First-principles data

formula  space group  system  functional  remark  result  measured
Mo2 Re1 S8 V1  Pmm2, #25  (010) biaxial strain, ε = +1%  PBE+D3(BJ)  -  volume 16.9 Å³/atom  -
Pt3 S2 Se4  C2/m, #12  (001) biaxial strain, ε = -0.8%  PBE0  -  computed smallest direct gap 0.623 eV  -
Sn1 Ta3 Te6  P6_3/mcm, #193  -  GGA-PBE  doubtful  density of states within about 0.4 eV of the Fermi level 0.378 states/eV per atom  -
ordered AlP0.875Sb0.125  R3m, #160  -  r²SCAN  doubtful: the gap is so narrow that the bands may be crossed or inverted  computed smallest direct gap 1.031 eV  -
Mg1 O6 Zn5  P-4m2, #115  -1.5% [100] uniaxial strain  PET-OMAD-S (machine-learned potential)  -  volume 11.8 Å³/atom  -
B1 SiC  -  (001) biaxial strain, ε = +3%  GGA-PBEsol  without LO-TO splitting  highest zone-center phonon 572 cm-1  unstrained SiC (3-layer polytype, F-43m): highest zone-centre phonon = 795 cm⁻¹ (Raman)
ordered In0.5Ga0.5N  P3m1, #156  (0001) biaxial strain, ε = -2%  GGA-PBEsol  -  energy relative to the unstrained cell 10.61 meV/atom; mean in-plane stress, positive in tension -6.445 GPa  -
EuTiO3  Pm-3m  -  r²SCAN+rVV10  -  magnetic moment 1.39 μB/atom  EuTiO3 (perovskite, slightly tetragonal at low temperature, I4/mcm): saturation moment per atom = 1.346 μB (powder, SQUID magnetometry)
Bi1 Cu1 O1 Se1  P4/nmm, #129  at 16 GPa  PET-OMat-S+D3(BJ) (machine-learned potential)  without LO-TO splitting  highest zone-center phonon 495 cm-1  -
marcasite-type RuP2  -  uniaxial [100] strain of +3%, laterally clamped  DFT-LDA  -  computed smallest direct gap 0.898 eV  -
N6 Nb1 Ta5  Cm, #8  uniaxial [100] strain of +3%, laterally clamped  r²SCAN  -  energy relative to the unstrained cell 16.83 meV/atom; uniaxial stress, positive in tension 15.34 GPa  -
Cd1 Rh2 Sn1  Fm-3m, #225  at 5 GPa  vdW-DF2  -  volume 17.8 Å³/atom  -